| Compound | Symmetry | System | Functional | Remark | Result | observed |
|---|---|---|---|---|---|---|
| monoclinic ordered Sr0.25Ca0.75Sb2 | No. 8 | - | PET-OMat-S (machine-learned potential) | - | shear modulus (Hill average) 17.73 GPa; Young's modulus (Hill average) 44.60 GPa; highest zone-centre vibration of the computed cell 174.7 cm⁻¹; energy of mixing from SrSb2 and CaSb2 in the P21/m structure 5.294 meV/atom; Poisson's ratio (Hill average) 0.258; longitudinal speed of sound in a polycrystal 3.158 km/s | - |
| trigonal AlIn2N3 | No. 156 | under uniaxial strain of -0.5% in the [0001] direction | revM11 | - | calculated smallest direct gap 6.816 eV | - |
| moganite (SiO2) | No. 15 | (010) plane strained biaxially by +1.5% | DFT (r2SCAN) | - | volume 13.1 Å³ per atom | unstrained SiO2 (C2/c): volume = 12.67 Å³/atom (298 K, diffraction) |
| hexagonal TiTaGe | No. 189 | - | DFT (r2SCAN) | doubtful | phonon-limited resistivity at 300 K 132.5 μΩ cm | - |
| tetragonal CaLiN | No. 131 | - | r2SCAN+rVV10 | - | calculated smallest direct gap 1.921 eV | - |
| Al3P2Sb | P-4m2 | - | hybrid DFT (HSE06) | - | volume 23.2 Å³ per atom | - |
| tetragonal Zn2La2AsSbO2 | No. 99 | - | r2SCAN+rVV10 | - | volume 19.9 Å³ per atom | - |
| monoclinic Al2InPAs2 | No. 8 | - | DFT (r2SCAN) | - | formation energy -0.57 eV per atom | - |
| tetragonal ScYSb | No. 129 | - | DFT (LDA) | - | volume 24.0 Å³ per atom | - |
| orthorhombic Zn3Hg2S2Te3 | No. 44 | under uniaxial strain of -1% in the [100] direction | Stillinger-Weber (force field) | - | volume 26.6 Å³ per atom | - |
| orthorhombic PdSr2O4 | No. 65 | - | SevenNet-l3i5 (machine-learned potential) | - | volume 17.3 Å³ per atom | - |
| hexagonal RhP | No. 194 | - | MACE-MPA-0 (machine-learned potential) | - | lowest optical phonon at the zone centre (negative if imaginary) -60.64 cm⁻¹ | - |